Simulation summary

With GFN1-xTB (tight binding), we obtain for monoclinic Si2CGe [Cm] (-2.4% [100] uniaxial strain) a V/N of 16.3 Å^3/atom.
With PET-OMat-S (machine-learned potential), we obtain for rhombohedral K4CuAs2 [R-3m] a V/N of 36.3 Å^3/atom.
Calculations on inverse perovskite Ba3PbO with WC yield a V/N of 32.1 Å^3/atom. Experiment gives it a volume of 32.54 Å³/atom (diffraction).
With DFT (r2SCAN), we obtain for hcp Nb [P63/mmc] a V/N of 18.6 Å^3/atom. When Nb (Im-3m) is measured, the volume is 18.07 Å³/atom (diffraction).
With DFT (r2SCAN), we obtain for tetragonal Ba2BiNbO6 [P4/mmm] (at 7.5 gigapascals) a V/N of 15.0 Å^3/atom.
Calculations on In3GaP3As [Amm2] with DFT (PBEsol) yield a V/N of 24.6 Å^3/atom.
With MACE-MPA-0 (machine-learned potential), we obtain for Cr3WSb4 [P2/m] (remark: doubtful: it relaxed to a cell whose proportions differ from the given one's by over 8%) a V/N of 21.1 Å^3/atom.
With PET-OMat-S (machine-learned potential), we obtain for LuScO3 [R3m] a V/N of 13.2 Å^3/atom.
With DFT (PBE), we obtain for cubic zirconium oxide [Fm-3m] a V/N of 11.2 Å^3/atom. When it is measured, the volume is 10.99 Å³/atom (diffraction).
Calculations on tetragonal GeSi5N8 [I-4] ((001) in-plane biaxial strain of +2%) with GFN1-xTB (tight binding) yield a V/N of 10.9 Å^3/atom.
Calculations on orthorhombic HfMoO5 [Pmn21] with SevenNet-l3i5+D3(BJ) (machine-learned potential) yield a V/N of 14.5 Å^3/atom.
Calculations on tetragonal GaAl3P2Sb2 [P-4m2] with SevenNet-l3i5 (machine-learned potential) yield a V/N of 24.9 Å^3/atom.
Calculations on cubic NiAg3 [Pm-3m] with DFT (PBE) yield a V/N of 16.0 Å^3/atom.
Calculations on face-centered cubic ruthenium metal with AM05 yield a V/N of 13.3 Å^3/atom. In the lab, Ru (P63/mmc) shows a volume of 13.57 Å³/atom (diffraction).
With PW91, we obtain for cubic Cs4I3Br [Im-3m] (at 6 gigapascals) a V/N of 36.7 Å^3/atom.
Calculations on tetragonal LiCa2BiO4 [P4/mmm] with PW91 yield a V/N of 15.1 Å^3/atom.